First-principles data

[DFT (r2SCAN)] carbon (C) in Fd3̄m, #227: calculated band gap = 4.4 eV; vs experimental value: band gap = 5.4 eV (diamond, 298 K)
[DFT (LDA)] GeBi₂Se₂Te₂ in R3m, #160, ultrathin sheet, 2 ML (remark: doubtful: so small a gap may close between the k-points): calculated band gap = 0.0 eV
[DFT-PBEsol] Sn2InSbSe5 in Cm: calculated band gap = 0.0 eV
[HSE03] In₃AlGaN₂As₃(010) surface in Cm, #8, 3.9-Å-thick slab: calculated band gap = 2.3 eV
[DFT (LDA)] LaCu₂InO₄(010) surface in C2/m, #12, 3.6-Å-thick slab: calculated band gap = 1.6 eV
[HSE06@PBE] beta-Ga2O3 in C2/m, (100) surface, 6.0 Å film: calculated band gap = 4.0 eV; vs experimental value: bulk Ga2O3 (β, C2/m): optical gap = 4.7 eV (single crystal, (100) face, UV transmission)
[PBE+D3(BJ)] K2NiF4-type rubidium tetrachlorocadmate(100) surface, 13.0-Å-thick slab: calculated band gap = 3.2 eV
[PBE0@PBE] ordered AlAs₀.₅Sb₀.₅ in Cm, #8: calculated band gap = 1.8 eV
[HSE06@PBE] MgO2 in R-3m: calculated band gap = 4.7 eV; vs experimental value: MgO2 (Pa-3): optical gap = 4.41 eV (nanostructure, UV-Vis absorption)
[HSE06@PBE] Al₃Ga₃As₂P₄ in Cm, #8: calculated band gap = 2.1 eV
[hybrid DFT (HSE06)] PbGeSSe(100) surface in Pmn2₁, #31, 8.0-Å-thick slab: calculated band gap = 1.4 eV
[DFT-PBEsol] HfTiRuCu(110) surface in P4mm, #99, 8.8-Å-thick slab: calculated band gap = 0.0 eV